Zn3Hf (space group Fm-3m) by r²SCAN -> bulk modulus B 112 GPa
MoTi5C2N4 (space group R3m) by r²SCAN -> bulk modulus B 301 GPa
tetraphosphorus nonaoxide (P4O9) (space group P21/m) by r²SCAN+rVV10 -> bulk modulus B 42 GPa
BPO4 (space group C2221) by r²SCAN -> bulk modulus B 54 GPa; vs measured: BPO4 (I-4): bulk modulus = 56 GPa (powder, high-pressure X-ray diffraction)
Os2NiO6 (space group P42/mnm) by r²SCAN+U -> bulk modulus B 229 GPa
Cu2SiS3 (space group Cmc21) by r²SCAN -> bulk modulus B 88 GPa
AgZn2InSe4 (space group P3m1) by r²SCAN+rVV10 -> bulk modulus B 68 GPa
Tc2CrLiO6 (space group R3) by r²SCAN+U -> bulk modulus B 177 GPa